Simulation summary

In the lab, bulk CdS (wurtzite, P63mc) shows a band gap of 2.42 eV (at Γ).
Q: What does DFT-PBE give for the wurtzite CdS(11-20) surface (6.3 Å thick film)?
A: The calculated smallest direct gap is 2.004 eV.

Experiment gives CsBr (CsCl type, Pm-3m) a band gap of 7.3 eV (mostly low-temperature values).
Q: What does DFT-HSE06 give for NaCl-type CsBr?
A: The calculated smallest direct gap is 5.495 eV.

Task: estimate the HSE06@PBE result for ZnSiN2 (R-3m).
Answer: calculated smallest direct gap 4.065 eV

Task: estimate the DFT (LDA) result for the Cd2MgSe3(100) surface (I-4m2) (6.4 Å thick film).
Answer: calculated smallest direct gap 1.702 eV

Q: What does DFT-PBEsol give for Ba2HF3 (R3m)?
A: The calculated smallest direct gap is 4.102 eV.

When PbTe (Fm-3m) is measured, the smallest direct gap is 0.32 eV (rocksalt, 300 K).
Q: What does HSE06@PBE give for rock-salt PbTe (Fm-3m)?
A: The calculated smallest direct gap is 1.135 eV.

Q: What does HSEsol give for a 2D slab of ZrAsBr (P3m1) (1-layer-thick film)?
A: The calculated smallest direct gap is 2.489 eV.

Measurements on AlGa2N3 (alloy, P63mc) find a band gap of 4.09 eV (film, photoluminescence peak).
Task: estimate the DFT-r2SCAN result for the AlGa2N3(100) surface (Imm2) (6.3 Å thick film).
Answer: calculated smallest direct gap 2.451 eV

Q: What does DFT-PBEsol give for the InAl2As2Sb(100) surface (Imm2) (4.2 Å thick film)?
A: The calculated smallest direct gap is 1.431 eV.

Task: estimate the HSE06@PBE result for a (110) film of InAs (about 9 Å thick, with P for the outermost As).
Answer: calculated smallest direct gap 1.308 eV

In the lab, bulk ZnO (wurtzite, P63mc) shows a band gap of 3.37 eV (bulk).
Task: estimate the DFT-PBE result for the rock-salt ZnO(001) surface (10.7 Å thick film).
Answer: calculated smallest direct gap 1.907 eV

Q: What does DFT-HSE06 give for the ordered Ge0.4Si0.6(001) surface (C2/m) (hydrogen-terminated film, 10.6 Å thick)?
A: The calculated smallest direct gap is 1.974 eV.